Simulation summary

crystal; space group; case; method; remark; result; lab value
Fe6Si2B; P-62m; -; DFT-r2SCAN; -; "shear modulus G 105 GPa; E 270 GPa"; -
Be3Zr2O7; P-421m; -; DFT-r2SCAN; -; E_form -3.25 eV/atom; -
TiCrMnC; P4/nmm; -; DFT-r2SCAN; the magnetic order is undecided; "maximum local moment m_max 3.65 Bohr magnetons; magnetic polarization J 0.00 T; magnitude of the spin polarisation of the Fermi-level density of states 0.00 %"; -
Fe6Ir2GaGe3; P-6m2; -; DFT-r2SCAN; -; magnetic moment 1.31 μB/atom; -
CoGa6O; P21/c; -; DFT-r2SCAN; -; calculated band gap 0.00 eV; -
La2Tc3O9; Imma; -; DFT-HSE06; -; "maximum local moment m_max 1.61 Bohr magnetons; magnetic polarization J 0.00 T; energy by which FM order is favored over the best competing order -293 meV per magnetic atom"; -
Cr2CoGa; P42/mmc; -; DFT-r2SCAN; -; V/N 13.0 Å³ per atom; -
LiCo2Al; I4/mmm; -; DFT-r2SCAN; -; incompressibility 120 GPa; -
BeCrO3; Pmn21; -; DFT-r2SCAN; -; incompressibility 237 GPa; -
MoCrP2; P-6m2; nonmagnetic calculation; DFT-r2SCAN; -; V/N 13.3 Å³ per atom; -
MnPd8; P-1; -; DFT-r2SCAN; -; calculated band gap 0.00 eV; -
Li2GeO3; Cmc21; -; r2SCANh; -; calculated band gap 5.49 eV; optical gap 6.0 eV